Calculated properties

DFT-r2SCAN gives Tb8P2S7 in P-31m a contrast of the reflectance between polarisations at 555 nm of 0 points.

AMSET without the carriers' screening of phonons (r2SCAN's bands fitted to HSE06's, with spin-orbit coupling) gives rhombohedral WLaN$_{3}$ (temperature: 600, bands: hse06, carriers: holes, doping: 19) a Seebeck coefficient with 10¹⁹ holes per cm³ at 600 K by AMSET of 491 μV/K, a peak power factor with holes at 600 K by AMSET of 14.1 μW/(cm K²), a peak power factor with holes at 600 K by AMSET along the best axis of 15.2 μW/(cm K²), a ratio of the best axis's peak power factor with holes at 600 K by AMSET to the worst axis's at that doping of 1.1 and a peak figure of merit with holes at 600 K for an assumed lattice of 0.56.

DFT-r2SCAN gives VTaRbO$_{5}$F in #9 (spin-restricted) an energy of formation of -2.9 eV per atom.

r2SCAN+U predicts that W$_{3}$O$_{5}$NH in #157 has an energy of formation of -1.5 eV per atom.

DFT-HSE06 predicts that Sn$_{2}$P$_{2}$Se$_{6}$ in #148 has a theoretical band gap of 1.7 eV. Experimentally, Sn2P2Se6 (Pc) has a band gap of 2.0 eV (77 K).

r2SCAN+rVV10 gives HfGaNBr in #59 a volume of 24 Å³ per atom.

DFT-r2SCAN gives filled skutterudite Fe$_{4}$LaP$_{12}$ a spin polarisation of the current, negative for the minority spin of 0.00 %, a lowest plasma frequency of any direction of 1.63 eV, a highest plasma frequency of any direction of 1.63 eV, a resistivity times mean free path of 36.6 10⁻¹⁶ Ω m², a resistivity times mean free path, along the best axis of 36.6 10⁻¹⁶ Ω m² and a resistivity times mean free path, along the worst axis of 36.6 10⁻¹⁶ Ω m².

DFT-r2SCAN predicts that Ga4Si3P4N12 in P-43n has a shear modulus of 101 GPa and a Young's modulus of 255 GPa.